First-principles data

Measurements on HfRh (Pm-3m) find a volume of 16.80 Å³/atom (diffraction). Within PET-OMAD-S (machine-learned potential), B2 HfRh is found to have an atomic volume of 17 Å³/atom.

tetragonal Cs2 Na1 Nb1 Se4 (I-42m, no. 121) was studied in vdW-DF3-opt1, where its atomic volume equals 33 Å³/atom.

As measured, SiO2 (P3121) has a volume of 12.62 Å³/atom (diffraction). β-cristobalite SiO2 (I-42d) was studied in SCAN+rVV10, where its atomic volume equals 15 Å³/atom.

Within BEEF-vdW, monoclinic Cd1 Hg1 S1 Se3 Zn2 (Cm, no. 8) (-1.5% isotropic strain within the (001) plane) is found to have an atomic volume of 26 Å³/atom.

Experiment gives NiSi (Pnma) a volume of 12.09 Å³/atom (diffraction). B20 NiSi (P2_13, no. 198) was studied in hybrid DFT (HSE06), where its atomic volume equals 11 Å³/atom.

tetragonal Mo8 Ta1 (I4/mmm, no. 139) (under 1.5 GPa pressure) was studied in DFT (r2SCAN), where its atomic volume equals 16 Å³/atom.

trigonal S2 Te1 Zn3 (P3m1, no. 156) (-0.5% isotropic strain within the (0001) plane) was studied in DFT-PBEsol, where its atomic volume equals 22 Å³/atom.

Within r²SCAN+SOC, monoclinic As1 Ga3 P1 Sb1 (Cm, no. 8) is found to have an atomic volume of 24 Å³/atom.